Calculations on monoclinic Hf2ZrTiSe8 [C2/m] with PET-OMAD-S+D3(BJ) (machine-learned potential) yield a Voigt–Reuss–Hill shear modulus of 33.76 GPa, a VRH Young's modulus of 81.32 GPa and a Poisson's ratio (Voigt–Reuss–Hill average) of 0.204.
With HISS, we obtain for neutral interstitial helium (He_i) in tetragonal MgIn4Ga4 [I4/mmm] (periodic cell with 27 atoms) (remark: doubtful) a D(E) averaged from about 0.4 eV below to about 0.4 eV above EF of 0.320 states/eV per atom.
With PBEsol, we obtain for rhombohedral Fe2Ir3 [R-3m] an elastic modulus C13 of 130.4 GPa, an elastic modulus C33 of 558.9 GPa, an elastic modulus C44 of 150.1 GPa, a largest on-site spin moment of 2.337 Bohr magnetons, a Poisson's ratio (Voigt–Reuss–Hill average) of 0.237 and a longitudinal wave velocity of the polycrystalline aggregate of 5.443 km s⁻¹.
Calculations on the (001) face of tetragonal CaRu4Sn6 [I-42m] (9.8 Å thick film) with PBEsol yield a D(E) averaged from about 0.2 eV below to about 0.2 eV above EF of 0.799 states/eV per atom.
With EV93, we obtain for trigonal Yb6O6Se2S [P-31m] a k (193 nm) of 1.179, a static refractive index n(0) averaged over directions of 2.258 and an extraordinary minus ordinary refractive index of -0.003.
Calculations on a (101) film of BaCo2N2 (about 8 Å thick (on the ordered crystal's own axes), with Cu for the outermost Co) with r2SCAN (remark: doubtful) yield an ionization potential (IP) of 3.14 eV.
Calculations on the (010) face of monoclinic Pb4SnS5 [C2/m] (8.3 Å thick film) with N12-SX yield a theoretical energy gap of 1.82 eV. When bulk Pb0.8Sn0.2S (alloy, Pnma) is measured, the band gap is 1.22 eV (295 K, diffuse reflectance).
Calculations on palmierite-type Sr3V2O8 with HSE06 yield a theoretical max. energy gap near EF of 5.290 eV and a theoretical occupied-unoccupied gap of 5.290 eV. As measured, it has a band gap of 3.45 eV (powder, 295 K, UV-visible diffuse reflectance).
With HSE06, we obtain for B substituting for Al (site 1 of 2) in In5Al2Sb7 [Cm] (1 in 6) (remark: doubtful: it includes the strain energy of another functional's geometry) an energy of substitution of 2.68 eV.
Calculations on a sheet of monoclinic TiGeTe6 [C2/m] (1 monolayer) with HSEsol+SOC yield an electron affinity (EA) of 4.32 eV.
With optPBE-vdW, we obtain for an iridium dopant on a gallium site (Ir_Ga) in Ti2GaC MAX phase (substituted fraction x = 1/8) a D(E) averaged from about 0.4 eV below to about 0.4 eV above EF of 0.514 states/eV per atom.
With mTASK, we obtain for rhombohedral LiNi2IO6 [R3] a largest on-site spin moment of 1.666 Bohr magnetons.
Calculations on a neutral palladium-on-phosphorus antisite (Pd_P) in tetragonal CrPt4PdP [P4/mmm] (periodic cell with 28 atoms) with PBEsol+DMFT yield a largest long-lived d-shell local moment in the paramagnetic state of 3.370 Bohr magnetons and a max. instantaneous d moment of 3.646 Bohr magnetons.
With HLE17, we obtain for orthorhombic Mg8Pt2Bi3 [Cmmm] a D(E) averaged from about 0.4 eV below to about 0.4 eV above EF of 0.342 states/eV per atom.
With optPBE-vdW, we obtain for a neutral zinc interstitial (Zn_i) in tetragonal MgLa2Zn3Al4 [P-4m2] (30 atoms per supercell, pure elements as reference) (remark: doubtful: it includes the strain energy of another functional's geometry) an E_form of 1.67 eV.
Calculations on tetragonal Y3Ru2Ni [P4/mmm] with HISS yield a cell volume per atom of 19.3 Å3/atom.
With HSE06, we obtain for the (010) surface of Rb2In2As2O [C2/m] (10.7 Å film) an electron affinity (EA) of 2.93 eV.
With PBEsol, we obtain for a tungsten dopant on a titanium site (W_Ti) in tetragonal ScTi2Al4 [I4/mmm] (substituted fraction x = 1/8) an energy of substitution of 0.31 eV.
Calculations on tetragonal Hf4NbC5 [I4/m] with r2SCAN yield a lattice parameter along the a axis of 7.278 Å, a lattice parameter c of 4.607 Å, a density of 11.80 g/cm³, a nearest-neighbor distance averaged over all atoms of 2.286 Å and a smallest interatomic separation of 2.274 Å.
With r2SCAN, we obtain for a neutral vacancy on the scandium sublattice (V_Sc) in cubic ScTiMn4 [F-43m] (periodic cell with 24 atoms) (remark: doubtful) a D(E) averaged from about 0.4 eV below to about 0.4 eV above EF of 0.954 states/eV per atom, a spin polarization near the Fermi level of -16.22 %, a net spin magnetisation per cell of 16.61 Bohr magnetons and a largest on-site spin moment of 2.514 Bohr magnetons.
Calculations on tetragonal MgTi2Mo [P4/mmm] with PBEsol yield an elastic modulus C13 of 66.94 GPa, an elastic modulus C33 of 97.90 GPa, an elastic modulus C44 of 24.84 GPa, a Poisson's ratio (Voigt–Reuss–Hill average) of 0.336, a longitudinal wave velocity of the polycrystalline aggregate of 5.290 km s⁻¹ and an aggregate shear-wave velocity VS of 2.630 km s⁻¹.
Calculations on Sr2LaAg6 [P6/mmm] with SevenNet-0 (machine-learned potential) yield a lowest ω_opt(Γ) (< 0 if imaginary) of 52.32 1/cm.
With v2-sregTM, we obtain for L10 CoPt a D(E) averaged from about 0.4 eV below to about 0.4 eV above EF of 0.936 states/eV per atom, a spin polarization near the Fermi level of -57.19 % and a largest on-site spin moment of 1.993 Bohr magnetons. Experimentally, it has an ordered moment of 1.7 μB (for Co, on a powder).
With PET-OMat-S (machine-learned potential), we obtain for tetragonal SrGaAlSe4 [P4/nbm] an incompressibility of 26 GPa.